Calculated properties

1. Ni6CoPd (R-3m): DFT (PBEsol) density of states within about 0.2 eV of the Fermi level 1.562 states/eV per atom, spin polarisation near the Fermi level -68.05 %, largest spin moment on one atom 1.881 μB
2. SnZrSe4, freestanding sheet, +0.5% uniaxial strain in its plane, at right angles to a shortest lattice vector: DFT (PBE) density of states within about 0.2 eV of the Fermi level 0.196 states/eV per atom
3. Al3Ga4PAs6 (R3m): PBE+D4 volume 23 Å³/atom
4. nantokite (CuCl), started as zinc blende: GFN1-xTB (tight binding) energy relative to the wurtzite structure -5.03 meV/atom
5. Al3Cu (P-3m1): EAM (force field) shear modulus (Hill average) 28.79 GPa, Young's modulus (Hill average) 77.51 GPa, elastic constant C11 147.8 GPa, elastic constant C12 78.84 GPa, elastic constant C13 58.22 GPa, elastic constant C33 97.26 GPa
6. RuMnAs (P-62m), -2% biaxial strain in the (0001) plane: DFT (PBE) magnetic moment 1.3 μB/atom [measured: unstrained RuMnAs (P-62m): net moment = 1.32 μB/atom (from the saturation magnetisation)]
7. MnI2 (C2/m), +2.4% uniaxial strain along [010]: mBJ (remark: doubtful) electron effective mass 1.61 m_e
8. CuSbS2 (Pnma): HSE06 hybrid DFT calculated smallest direct gap 1.813 eV [measured: smallest direct gap = 1.41 eV (orthorhombic chalcostibite, powder, UV-VIS-NIR diffuse reflectance)]
9. WSO6 (P6/mmm): PET-OMat-S (machine-learned potential) volume 13 Å³/atom
10. Ru3NbTa2 (P4/mmm): r2SCAN meta-GGA density of states within about 0.2 eV of the Fermi level 0.659 states/eV per atom
11. tetragonal Pt2Si, +1.2% biaxial strain in the (110) plane: DFT (PBEsol) density of states within about 0.2 eV of the Fermi level 0.246 states/eV per atom, mean Fermi velocity 10.68 10⁵ m/s, energy relative to the unstrained cell 6.089 meV/atom, mean in-plane stress, positive in tension 5.265 GPa
12. CuCoFe2 (P2/m): PET-OMat-S (machine-learned potential) shear modulus (Hill average) 41.05 GPa, Young's modulus (Hill average) 113.0 GPa, Poisson's ratio (Hill average) 0.377, longitudinal speed of sound in a polycrystal 4.958 km/s, transverse speed of sound in a polycrystal 2.203 km/s, elastic Debye temperature 328.0 K
13. MnS2 (Fd-3m), spins alternating (001) planes: DFT (PBE) volume 18 Å³/atom [measured: MnS2 (Pa-3): volume = 18.76 Å³/atom (diffraction)]
14. GeFe2O4 (Fd-3m), -0.75% biaxial strain in the (111) plane: DFT (PBEsol) magnetic moment 1.1 μB/atom
15. InBNP (Amm2): DFT-LDA calculated band gap 0.0 eV
16. TiZrBa2O6 (P4/mmm), +1.2% shear strain between [100] and [001]: PET-OMat-S (machine-learned potential) energy relative to the unstrained cell 0.618 meV/atom, shear stress 1.165 GPa
17. trigonal Bi2Pt (P31m), -4.5% biaxial strain in the (0001) plane, other dimensions held: DFT (PBEsol) density of states within about 0.2 eV of the Fermi level 0.345 states/eV per atom, energy relative to the unstrained cell 63.47 meV/atom, mean in-plane stress, positive in tension -9.916 GPa
18. SnGeSi2O8 (P1), +1% biaxial strain in the (001) plane: rigid-ion Morse (force field) volume 17 Å³/atom
19. Ga3In2P2As3 (Imm2), -1.5% uniaxial strain along [001]: DFT (PBEsol) hole mass (harmonic mean over directions) 0.072 m_e, energy relative to the unstrained cell 1.187 meV/atom, uniaxial stress, positive in tension -1.032 GPa
20. AlBN2 (P-6m2), at 2 GPa: PW91 (remark: doubtful) hole mass (harmonic mean over directions) 1.845 m_e
21. Mg3P2 (Pn-3m), +0.75% biaxial strain in the (111) plane: SevenNet-0 (machine-learned potential) (remark: without LO-TO splitting) highest zone-center phonon 320 cm-1
22. SnHfS3Se (P3m1): rev-vdW-DF2 calculated smallest direct gap 1.414 eV
23. ZrHfO4, freestanding sheet, +1% uniaxial strain in its plane, at right angles to a shortest lattice vector: PET-MAD-S 1.6 (machine-learned potential) lowest optical phonon at the zone centre (negative if imaginary) 66.98 cm⁻¹
24. Ti3NbSi2Ge2 (Pmmm), +2.25% shear strain between [001] and [010]: MACE-MPA-0 (machine-learned potential) energy relative to the unstrained cell 0.402 meV/atom, shear stress 0.367 GPa